Q: What does rVV10 give for spinel zinc manganite (remark: without LO-TO splitting)?
A: The maximum zone-center phonon frequency (no LO-TO splitting) is 637 1/cm.
Measurements on it find a highest zone-centre phonon of 679 cm⁻¹ (tetragonal spinel, ceramic, 300 K, micro-Raman scattering).

Q: What does DFT-LDA give for tetragonal HfAu2 (space group I4/mmm, No. 139)?
A: The volume per atom is 17.5 Å³/atom.

Q: What does optB88-vdW give for YbAs (space group Fm-3m)?
A: The calculated energy band gap is 0.00 eV.
In experiments on it, the band gap is 0 eV (a metal, no gap).

Task: estimate the B3LYP result for orthorhombic ytterbium(II) chloride (space group Pbca, No. 61).
Answer: volume per atom 27.2 Å³/atom
Measurements on YbCl2 (Pbca) find a volume of 25.61 Å³/atom (diffraction).

Q: What does BLYP give for Bi12TiO20 (space group I23)?
A: The calculated direct band gap is 2.82 eV.

Task: estimate the r²SCAN0 result for half-Heusler HfPdSn (space group F-43m, No. 216).
Answer: volume per atom 20.8 Å³/atom
Experiment gives HfPdSn (F-43m) a volume of 20.83 Å³/atom (diffraction).

Task: estimate the r2SCAN meta-GGA result for trirutile-type nickel tantalate.
Answer: calculated direct band gap 2.81 eV

Task: estimate the DFT (PBE) result for A15 Mo3Ga (space group Pm-3n, No. 223).
Answer: E_f -0.16 eV atom⁻¹
Measurements on it find a formation enthalpy of -66.4 kJ/mol, or -0.172 eV/atom (powder, high-temperature direct synthesis calorimetry).

Q: What does revPBE give for tetragonal Na2Ti2Sb2O (space group I4/mmm, No. 139) (remark: in its own antiferromagnetic order)?
A: The total magnetic moment per atom is 0.00 μ_B/atom.

Q: What does HSE06+D3 give for perovskite terbium scandate?
A: The volume per atom is 12.0 Å³/atom.
Experiment gives it a volume of 12.39 Å³/atom (diffraction).

Task: estimate the B3LYP result for cotunnite-type lead(II) bromide (cell and ions relaxed in r2SCAN+rVV10).
Answer: calculated energy band gap 4.43 eV
In experiments on it, the optical gap is 3.93 eV (8 K, two-photon excitation spectroscopy).

Q: What does r²SCANh give for Cd4As2Br3 (space group Pa-3) (on the r2SCAN+rVV10 structure)?
A: The calculated direct band gap is 1.98 eV.

Q: What does CAM-B3LYP give for triclinic copper(II) tungstate (geometry optimized with r2SCAN)?
A: The calculated energy band gap is 6.63 eV.
Experiment gives CuWO4 (P-1) a band gap of 2.25 eV.

Q: What does LAK, Reuss's bound, as under hydrostatic pressure give for siderite (ferrous carbonate) (space group R-3c, No. 167)?
A: The bulk modulus is 116 GPa.
Measurements on it find a bulk modulus of 120 GPa (siderite, 298 K).

Task: estimate the optB88-vdW result for VOCl (space group Pmmn).
Answer: cell length a 3.297 Å, length of lattice vector b 3.741 Å and unit-cell parameter c 7.904 Å
When it is measured, a = 3.78, b = 3.3, c = 7.91 Å (orthorhombic layered oxyhalide (FeOCl type), on the paper's own axes).

Task: estimate the optB86b-vdW result for zircon-type ytterbium orthophosphate.
Answer: E_f -2.88 eV atom⁻¹
In experiments on it, the formation enthalpy is -1937 kJ/mol (powder, 298 K, oxide-melt drop solution calorimetry).

Task: estimate the RPBE result for stannite Cu2ZnGeSe4 (space group I-42m).
Answer: E_f -0.32 eV atom⁻¹

Task: estimate the AM05 result for shandite-type Co3Sn2S2.
Answer: cell length a 5.280 Å and unit-cell parameter c 12.973 Å
Experiment gives it a = 5.357, c = 13.127 Å (diffraction).

Task: estimate the DFT (PBEsol) result for geikielite (MgTiO3) (space group R-3).
Answer: static dielectric constant ε_0 19.0
As measured, it has a static permittivity of 17.

Task: estimate the r2SCAN meta-GGA result for cubic barium iridate (space group Pm-3m, No. 221).
Answer: cohesive energy (E_c) 5.25 eV atom⁻¹

Task: estimate the B3LYP result for D022 VNi3.
Answer: total magnetic moment per atom 0.00 μ_B/atom

Task: estimate the r²SCAN-L result for 1T-platinum(IV) sulfide (remark: without LO-TO splitting).
Answer: maximum zone-center phonon frequency (no LO-TO splitting) 329 1/cm
Experimentally, PtS2 (P-3m1) has a highest zone-centre phonon of 343 cm⁻¹ (film, Raman).

Q: What does rev-vdW-DF2 give for zinc-blende cadmium sulphide?
A: The E_f is -0.65 eV atom⁻¹.
As measured, it has a formation enthalpy of -148 kJ/mol (give or take 0.022, at 298 K, by oxide melt solution calorimetry).

Task: estimate the BEEF-vdW result for zinc telluride (remark: without LO-TO splitting).
Answer: maximum zone-center phonon frequency (no LO-TO splitting) 162 1/cm
In the lab, it shows a highest zone-centre phonon of 177 cm⁻¹ (zinc blende, single crystal, 300 K, off-resonance Raman).